ordered CdSe0.25S0.75 (#215)
functional: HSE06@PBE
calculated electronic band gap: 1.8 eV

ε-FeSi (#198), +2% (111) biaxial strain
functional: GW (G0W0 from PBE)
remark: doubtful: the step to a band edge, which was taken from another method's bands, may not hold here
calculated electronic band gap: 0.2 eV
experiment: unstrained FeSi (B20 cubic chiral, P213): band gap 0.06 eV (single crystal, electrical resistivity)

Al2PCl (#156)
functional: HSE06
calculated electronic band gap: 1.2 eV

ordered WSe0.5Te1.5 (#156), -1.6% (0001) biaxial strain
functional: HSE06@PBE
calculated electronic band gap: 1.1 eV

ZnCdGa4Se8 (C2)
functional: PBEsol+D3(BJ)
calculated electronic band gap: 1.4 eV

2H-WSe2, +1.5% (0001) biaxial strain
functional: HSE06@PBE
calculated electronic band gap: 1.2 eV
experiment: WSe2 (P63/mmc): band gap 1.2 eV (n-type)

ZnSnO3 (R32)
functional: HSEsol
calculated electronic band gap: 2.9 eV
experiment: ZnSnO3 (phase not stated): band gap 3.5 eV (1e+20 carriers per cm³)

CrSi2 (#181), at 4.5 GPa
functional: B3LYP
calculated electronic band gap: 1.6 eV
experiment: CrSi2 (C40, P6222) at ambient pressure: band gap 0.35 eV (thermal gap, resistivity and Hall effect)

PtSn3S6Se2 (#8), at 2 GPa
functional: HSE06@PBE
calculated electronic band gap: 1.4 eV

Al2BiScO6 (#146)
functional: WC
calculated electronic band gap: 2.7 eV

cubic PbTiO3 (Pm-3m)
functional: r2SCAN
calculated electronic band gap: 1.9 eV

ThSb2 (P4/nmm), +1.5% biaxial strain in the (110) plane
functional: WC
calculated electronic band gap: 0.0 eV

ordered Ga0.5Al0.5N (#156)
functional: SCAN
calculated electronic band gap: 3.1 eV

SrPbHf2O6 (Amm2), -0.8% uniaxial strain along [010]
functional: PBE
calculated electronic band gap: 3.4 eV

AlYO3 (#221), using the LaAlO3 cell parameters
functional: HSEsol
calculated electronic band gap: 4.1 eV

BiRuLa2O6 (#225)
functional: LDA
calculated electronic band gap: 0.0 eV

MoHfN2 (#164)
functional: r2SCAN+rVV10
calculated electronic band gap: 0.0 eV

GaCuCl2Br2 (#8)
functional: PBEsol0
calculated electronic band gap: 2.7 eV

Ru2WNb2Ta (#99), +1.5% biaxial strain in (110), no Poisson relaxation
functional: rev-vdW-DF2
calculated electronic band gap: 0.0 eV

As2Se3 (C2/m), +4.5% biaxial strain in the (100) plane, other dimensions held
functional: HSE06@PBE
calculated electronic band gap: 0.8 eV
experiment: unstrained As2Se3 (phase not stated): optical gap 1.78 eV (single crystal, 298 K, photon energy where absorption coefficient is 100 cm-1)

L12 GaFe3, nonmagnetic calculation
functional: rSCAN
calculated electronic band gap: 0.0 eV

BiSnSbTe4, 2D form
functional: HSE03
calculated electronic band gap: 0.9 eV

TiSiO4 (#164), using the GeSiO4 cell parameters
functional: PBE
calculated electronic band gap: 3.7 eV

TaSi3C4 (#156), -0.8% uniaxial strain parallel to [11-20]
functional: PBE
calculated electronic band gap: 0.0 eV

Zn3CaO4 (#42), I-42m-ordered
functional: r2SCAN
calculated electronic band gap: 1.9 eV

Na2H2SbCl (#6)
functional: PBE0@PBE
calculated electronic band gap: 1.9 eV

Zr2PbSrO6 (#121), +3% biaxial strain in (001), no Poisson relaxation
functional: HSE03
calculated electronic band gap: 4.3 eV

Sn2SSe (Pmn21)
functional: HSE06
calculated electronic band gap: 0.9 eV

ordered W0.5Mo0.5Se0.25Te1.75 (#6), -0.5% uniaxial strain parallel to [010]
functional: HSE06@PBE
calculated electronic band gap: 1.2 eV

Ta2Mo (#164), using the NbTa2 cell parameters
functional: PBE
calculated electronic band gap: 0.0 eV

cinnabar-type HgO
functional: HSE06@PBE
calculated electronic band gap: 2.2 eV
experiment: HgO (Pnma): band gap 2.2 eV (at an unstated temperature)

In3P2As (#156), -0.5% (0001) biaxial strain
functional: PBEsol
calculated electronic band gap: 0.2 eV